First-principles data

In the lab, Re (P63/mmc) shows a shear modulus of 181 GPa (hcp), a Young's modulus of 466 GPa (hcp), a Poisson's ratio of 0.26 (hexagonal, polycrystal, derived from measured elastic moduli), a C11 of 612.5 GPa (single crystal, 300 K), a C12 of 274.91 GPa (hcp, single crystal, 298 K, adiabatic) and a C13 of 205.57 GPa (hcp, single crystal, 298 K, adiabatic). At the revPBE level, hcp Re in P63/mmc shows an isotropic shear modulus of 171 GPa, an isotropic modulus of elasticity E of 442 GPa, an isotropic Poisson ratio ν of 0.295, an elastic tensor component C11 of 602 GPa, an elastic tensor component C12 of 265 GPa and an elastic tensor component C13 of 211 GPa.

According to revPBE+D3, chalcopyrite CuAlS2 in I-42d has an elastic tensor component C33 of 122 GPa, an elastic tensor component C44 of 47.1 GPa and an elastic tensor component C66 of 47.0 GPa.

Measurements on MnAs (P63/mmc) find a saturation moment per atom of 1.7 μB (NiAs type, 0 K). According to DFT-LDA, α-MnAs in P63/mmc (remark: in its own antiferromagnetic order) has a total magnetic moment per atom of 0.00 μ_B/atom.

According to r2SCAN meta-GGA, Sr₂Co₂O₅ in Ima2, no. 46 has an E_f of -2.11 eV/atom.

In the lab, CoBr2 (P-3m1) shows a bulk modulus of 24.9 GPa. At the r2SCAN0 level, cobalt(II) bromide in P-3m1, no. 164 shows a bulk modulus K of 16 GPa.

In the lab, Zn2PN3 (Cmc21) shows a = 9.418, b = 5.44, c = 4.948 Å (powder X-ray diffraction, on the paper's own axes). According to r2SCAN meta-GGA, Zn2PN3 in Cmc21 has a lattice constant a of 9.329 Å, a unit-cell parameter b of 5.448 Å and a lattice parameter c of 4.931 Å.

At the B3LYP level, gadolinium cuprate in I4/mmm, no. 139 shows an E_f of -2.87 eV/atom.

Experimentally, Cs2HgSe2 (Pbam) has an optical gap of 3.0 eV (at an unstated temperature, by diffuse reflectance, on a powder). At the optB88-vdW level, Cs₂HgSe₂ in Pbam, no. 55 shows a computed Eg (direct) of 1.78 eV.

As measured, CdTeO3 (amorphous) has a formation enthalpy of -618 kJ/mol. At the PBE0 level, β-cadmium tellurite shows an E_f of -1.10 eV/atom.

When SrO (Fm-3m) is measured, the electronic permittivity is 3.31 (square of refractive index, labelled sodium D line). According to HSE06 hybrid DFT, rock-salt SrO in Fm-3m (on the r2SCAN structure) (remark: on the structure from r²SCAN) has an ion-clamped dielectric constant of 3.36.

According to DFT (PBE), Ba3Sr2Ti5O15 in C2/m has an E_f of -3.11 eV/atom.

Experimentally, MnIrSn (F-43m) has a volume of 19.69 Å³/atom (diffraction). At the r2SCAN+D3 level, MnIrSn in F-43m, no. 216 shows a volume of 19.0 Å^3/atom.

Experiment gives MnSO4 (Cmcm) an ordered moment of 4.8 μB (orthorhombic, for Mn, 4.2 K). At the revPBE+D3 level, manganese sulfate in Cmcm, no. 63 (remark: D3 may have made this false) shows a spin moment at the Mn site of 4.15 μB.

In the lab, Cd2SiO4 (Fddd) shows a bulk modulus of 119.5 GPa (by diffraction, on a single crystal). At the HSE06+D3, Reuss's bound, as under hydrostatic pressure level, thenardite-type cadmium orthosilicate shows a bulk modulus K of 126 GPa.

At the PBE0 level, berthierite (FeSb₂S₄) (remark: in its own antiferromagnetic order) shows a total magnetic moment per atom of 0.00 μ_B/atom.

At the r2SCAN+D4 level, nickelphosphide (trinickel phosphide) shows a total magnetic moment per atom of 0.00 μ_B/atom.

At the BEEF-vdW level, γ-titanium aluminide in P4/mmm, no. 123 shows a volume of 16.2 Å^3/atom.

When MoO3 (Pnma) is measured, a = 13.864, b = 3.698, c = 3.958 Å (powder X-ray diffraction, on the paper's own axes). At the r2SCAN meta-GGA level, orthorhombic molybdenum trioxide shows a lattice constant a of 14.433 Å, a unit-cell parameter b of 3.674 Å and a lattice parameter c of 3.922 Å.

When PbMoO4 (I41/a) is measured, the bulk modulus is 71 GPa. According to HSE06+D3, scheelite-type lead molybdate (remark: D3 may have made this false) has a bulk modulus K of 74 GPa.

As measured, LiBr (Fm-3m) has a shear modulus of 14.7 GPa (rock salt, 300 K, Hill average of single-crystal elastic constants, ultrasonic pulse), a Young's modulus of 37.67 GPa (NaCl structure, polycrystal, 298 K, Voigt-Reuss-Hill average of single-crystal constants, from single-crystal elastic constants), a Poisson's ratio of 0.256 (298 K, isotropic value quoted from compiled elastic data), a C11 of 39.4 GPa (300 K) and a C12 of 18.8 GPa (rock salt, single crystal). At the optB88-vdW level, rock-salt lithium bromide shows an isotropic shear modulus of 18.5 GPa, an isotropic modulus of elasticity E of 45.6 GPa, an isotropic Poisson ratio ν of 0.231, an elastic tensor component C11 of 49.2 GPa, an elastic tensor component C12 of 17.8 GPa and an elastic tensor component C13 of 17.8 GPa.

In experiments on As2S3 (phase not stated), the smallest direct gap is 2.9 eV (single crystal, 10 K, strong direct-transition edge, optical absorption). According to r2SCAN0, orpiment (arsenic trisulfide) has a computed Eg (direct) of 4.07 eV.

In experiments on CuInO2 (R-3m), the volume is 13.60 Å³/atom (diffraction). At the AM05 level, delafossite copper indium oxide in R-3m, no. 166 shows a volume of 13.7 Å^3/atom.

Measurements on AgGaS2 (I-42d) find a band gap of 2.73 eV (chalcopyrite, 300 K). At the DD-RSH-CAM with spin-orbit coupling level, tetragonal silver gallium sulfide (on the r2SCAN structure) shows a computed E_gap of 2.79 eV.

When TiO2 (I41/amd) is measured, the smallest direct gap is 3.5 eV (anatase). At the r2SCAN meta-GGA level, anatase TiO2 in I41/amd shows a computed Eg (direct) of 2.86 eV.